* NpZrC2 (R-3m), no spin: DFT-r2SCAN volume 13.7 Å³/atom
* orthorhombic ordered Sn$_{0.75}$Ge$_{0.25}$Se (Pmc2$_{1}$): HSEsol volume 25.3 Å³/atom
* SnSi2O6 (P-1): r2SCAN+rVV10 volume 12.6 Å³/atom
* Ti3C2As (R-3m): DFT-r2SCAN volume 12.2 Å³/atom
* monoclinic ordered In$_{0.25}$Ga$_{0.75}$Sb$_{0.5}$As$_{0.5}$ (C2): r2SCAN+rVV10 volume 26.7 Å³/atom
* cubic Sm$_{3}$Ni$_{3}$Sb$_{4}$ (I$\bar{4}$3d): DFT-r2SCAN volume 21.9 Å³/atom
* monoclinic Pd$_{5}$Hg (Cm): DFT (LDA) volume 14.9 Å³/atom
* hexagonal NbMoS$_{3}$ (P6$_{3}$22): DFT-r2SCAN volume 17.4 Å³/atom
* Ca3EuCl4F4 (P4mm): DFT-r2SCAN volume 17.7 Å³/atom
* (NH4)3NaSn4F12 (P1): DFT-r2SCAN volume 12.0 Å³/atom
* rhombohedral Ta$_{3}$C$_{2}$ (R$\bar{3}$c): DFT-r2SCAN volume 12.8 Å³/atom
* CsTaWN4 (P-3): r2SCAN+rVV10 volume 19.9 Å³/atom
* monoclinic Hg$_{2}$CdS$_{3}$ (Cc): r2SCAN+rVV10 volume 25.4 Å³/atom
* triclinic Ni$_{2}$RuRe$_{3}$O$_{11}$F (P$\bar{1}$): DFT-r2SCAN volume 10.4 Å³/atom
* monoclinic Na$_{2}$BaGeSb$_{2}$(PO$_{4}$)$_{6}$ (C2/m): DFT-r2SCAN volume 13.2 Å³/atom
* monoclinic ordered Mg$_{0.5}$Cd$_{0.5}$As$_{2}$ (Pc): DFT-r2SCAN volume 27.2 Å³/atom
* triclinic Sr$_{16}$OsW$_{7}$O$_{40}$ (P1): r2SCANh volume 13.7 Å³/atom
* cubic Hf$_{7}$Ta$_{2}$N$_{9}$ (Fm$\bar{3}$m): DFT-r2SCAN volume 11.3 Å³/atom
* orthorhombic Ca$_{5}$Sn$_{2}$As$_{6}$ (Pbam): DFT-r2SCAN volume 25.9 Å³/atom
* As2OS2 (P21/c): HSE06+D3 volume 23.2 Å³/atom
* trigonal MgAl$_{10}$O$_{15}$ (P3): DFT-r2SCAN volume 9.4 Å³/atom
* tetragonal KInTe$_{2}$ (P$\bar{4}$m2): r2SCAN+rVV10 volume 42.6 Å³/atom; vs experiment: KInTe2 (I4/mcm): volume = 33.53 Å³/atom (diffraction)
* orthorhombic RbY$_{4}$Ge$_{5}$ (Cmcm): DFT-PBEsol volume 26.2 Å³/atom
* monoclinic Ba$_{2}$Ti$_{9}$Sb$_{9}$ (Cm): r2SCAN+rVV10 volume 23.4 Å³/atom
* W4SbAs2Se8 (P-1): r2SCAN+D4 volume 23.2 Å³/atom
* cubic Nb$_{15}$AlC$_{16}$ (Im$\bar{3}$m): DFT-r2SCAN volume 11.2 Å³/atom
* trigonal Ho$_{2}$ScHfRe$_{4}$Os$_{4}$ (P3m1): DFT-r2SCAN volume 17.4 Å³/atom
* CrGa4 (Im-3m): DFT-r2SCAN volume 17.6 Å³/atom
* rhombohedral ordered In$_{0.5}$Ga$_{0.5}$Te (R3m): r2SCAN+rVV10 volume 43.5 Å³/atom
* tetragonal CuHgBeInTe$_{4}$ (I$\bar{4}$): DFT-HSE06 volume 29.2 Å³/atom
* orthorhombic Pd$_{2}$Cu$_{5}$Hg$_{2}$ (Cmmm): DFT-r2SCAN volume 14.6 Å³/atom
* orthorhombic Ba$_{2}$Sr$_{3}$NiCu$_{4}$ (Cmcm): DFT-r2SCAN volume 29.4 Å³/atom